A (100)-oriented film of Al<sub>2</sub>CaZn<sub>2</sub> (~8 Å thick, outermost Al replaced by Si) was studied in r²SCAN, where its work function equals 3.93 eV.
Within PBE0, a Sn substitutional on As in AsNa<sub>3</sub>Se<sub>3</sub> (space group R3c) (1-in-4 replacement) (remark: doubtful) is found to have a theoretical largest energy gap near the Fermi level of 1.638 eV.
Pd2AgSb (space group Fm-3m) was studied in AM05, where its near-Fermi-level density of states (DOS, window half-width ≈ 0.2 eV) equals 0.407 states/eV per atom and its mean carrier speed at the Fermi energy equals 7.275 10⁵ m/s.
Within HSE06, BaZnOS (space group Pca21) is found to have a volume of 21.5 Å3/atom. Experiment gives BaZnOS (Cmcm) a volume of 19.47 Å³/atom (240 K, diffraction).
the (010) AuIn<sub>2</sub>La<sub>3</sub>MgPt<sub>2</sub> surface (space group Amm2) (13.2 Å thick layer) was studied in PBEsol, where its work function equals 2.81 eV.
Within HSE06, the (100) surface of BaAgSn (space group P4/nmm) (9.7 Å film) (remark: doubtful: it includes the strain energy of another functional's geometry) is found to have a γ<sub>surf</sub> of 0.56 J/m².
Within r²SCAN, the (100) GePb<sub>4</sub>Se<sub>5</sub> surface (space group I4) (9.5 Å thick layer) is found to have a conduction band minimum below the vacuum level of 3.40 eV.
GaInMn (space group Amm2) was studied in HSE06, where its theoretical bandgap equals 0.00 eV.
An In substitutional on Hg (site 1 of 3) in CdHgTe<sub>2</sub> (space group Pm) (1-in-6 replacement) was studied in r²SCAN (remark: doubtful), where its substitutional energy equals -0.01 eV.
Within HSE06, the (001) surface of Sc2IrO6 (space group P42/mnm) (18.7 Å film) is found to have a theoretical bandgap of 0.00 eV.
Within HSE12s, CuGa<sub>2</sub>LaMg (space group I-4m2) is found to have a near-Fermi-level density of states (DOS, window half-width ≈ 0.4 eV) of 0.410 states/eV per atom.
Within PBEsol, a Ge substitutional on Ga (site 6 of 7) in AlAs<sub>6</sub>Ga<sub>7</sub>P<sub>2</sub> (space group R3m) (1-in-21 replacement) (remark: doubtful: it relaxed to a cell whose proportions differ from the given one's by over 8%) is found to have a substitutional energy of 1.39 eV.
the (010) GaIr<sub>3</sub>Zn<sub>2</sub> surface (space group Cmmm) (6.4 Å thick layer) was studied in PBEsol, where its near-Fermi-level density of states (DOS, window half-width ≈ 0.2 eV) equals 0.824 states/eV per atom.
Within r²SCAN, Y6CuBi2 (space group P31m) is found to have a near-E<sub>F</sub> spin polarization of 8.42 % and a maximum atom-resolved spin moment of 0.549 Bohr magnetons.
Mo substituting for Ta in Bi3TaO7 (space group C2221) (1 in 4) was studied in PBEsol, where its total spin magnetic moment of the cell equals 1 Bohr magnetons.
the (11-20) MoTa<sub>3</sub>W<sub>2</sub> surface (space group P3m1) (4.6 Å thick layer) was studied in HSE06 (remark: doubtful: it includes the strain energy of another functional's geometry), where its γ<sub>surf</sub> equals 3.09 J/m².
Within HSEsol, the (101) In<sub>4</sub>PdY<sub>5</sub> surface (space group P4/mmm) (13.8 Å thick layer) is found to have a theoretical bandgap of 0.00 eV.
Within PET-MAD-S 1.6 (machine-learned potential), CuIrSrZn (space group R3m) is found to have a Hill shear modulus of 30.87 GPa, a Young's modulus (Voigt–Reuss–Hill average) of 80.88 GPa, an elastic stiffness c11 of 174.3 GPa, an elastic stiffness c12 of 81.58 GPa, an elastic stiffness c13 of 18.72 GPa and an elastic stiffness c33 of 100.6 GPa.
The neutral H interstitial in Ir<sub>2</sub>O<sub>8</sub>RuW (space group Cmm2) (simulation box of 24 atoms) was studied in LDA, where its near-Fermi-level density of states (DOS, window half-width ≈ 0.4 eV) equals 0.461 states/eV per atom.
Within optPBE-vdW, the (001) surface of Ti5Ir6Zn (space group Immm) (12.3 Å film) (remark: doubtful: it includes the strain energy of another functional's geometry) is found to have a γ<sub>surf</sub> of 2.40 J/m².
Within r²SCAN, NScZr<sub>3</sub> (space group Pm-3m) is found to have a lattice parameter along the a axis of 4.566 Å.
Within M11-L, AsLa<sub>2</sub>O<sub>8</sub>V (space group I-4m2) is found to have a median optical transition energy E<sub>med</sub> of 8.611 eV.
An In substitutional on Ag in Ag<sub>2</sub>Ti (space group P6/mmm) (1-in-18 replacement) was studied in vdW-DF2, where its near-Fermi-level density of states (DOS, window half-width ≈ 0.4 eV) equals 0.784 states/eV per atom.
The neutral C interstitial in AsGe<sub>5</sub>La<sub>8</sub> (space group I-4) (simulation box of 28 atoms) was studied in r²SCAN, where its largest displacement magnitude among host-lattice atoms equals 0.317 Å.